Calculated properties

LaCo₁₂ [I4/mmm] / PET-OMat-S (machine-learned potential) / lowest optical phonon at the zone centre (negative if imaginary) 94.06 cm⁻¹
Sn₇Se₆Te [C2/m] / r²SCAN / theoretical band gap 0.0 eV
Hf₃Zr₃PtSb₂ [P6̄2m] / PBEsol / volume 21 Å³/atom
WMnGaC [P-6m2] / PBEsol / formation energy -0.1 eV/atom
Fe₂CoB₂ [P4/mbm] / HISS / net magnetic moment 1.3 μB/atom
Cu₆InO₈ [Fm3̄m] / rSCAN (remark: doubtful: it includes the strain energy of another functional's geometry) / formation energy -0.9 eV/atom
anti-rutile dititanium nitride, +1.5% [110]/[001] shear strain / GFN1-xTB (tight binding) / energy relative to the unstrained cell 0.737 meV/atom / shear stress 1.266 GPa
Cs₂Na₂Mg₄Sb₃As [I4mm] / LDA / hole mass (harmonic mean over directions) 0.473 m_e
Rh2Cu7 [Fmmm] / r²SCAN / density of states within about 0.2 eV of the Fermi level 0.659 states/eV per atom / shear modulus (Hill average) 55.74 GPa / Young's modulus (Hill average) 151.9 GPa / Poisson's ratio (Hill average) 0.362 / longitudinal speed of sound in a polycrystal 5.092 km/s / transverse speed of sound in a polycrystal 2.365 km/s
Cs₂LiCrH₆ [P3̄m1] / HSE06 / net magnetic moment 0.3 μB/atom
VCo₃ [P6₃/mmc] / MS0 / density of states within about 0.4 eV of the Fermi level 0.614 states/eV per atom
LaCuTa2O7Cl [P4/mmm] / MS0 (remark: doubtful: it includes the strain energy of another functional's geometry) / formation energy -2.6 eV/atom
TiMo₅Al₂ [P4̄m2] / EAM (force field) / shear modulus (Hill average) 85.88 GPa / Young's modulus (Hill average) 223.7 GPa / elastic constant C11 331.8 GPa / elastic constant C12 109.1 GPa / elastic constant C13 113.2 GPa / elastic constant C33 367.0 GPa
Ca₄GeTe₂S₃ [C2] / HSE06 / shortest distance from S to its first shell of neighbours 2.390 Å / longest distance from S to its first shell of neighbours 3.058 Å
NaLiMnS₂ [Cm] / PET-OMat-S (machine-learned potential) / volume 19 Å³/atom
ramsdellite titanium(IV) oxide [Pnma], -1% biaxial strain parallel to (100) / HSE06 / volume 11 Å³/atom; vs measured: unstrained TiO2 (Pnma): volume 11.43 Å³/atom (diffraction)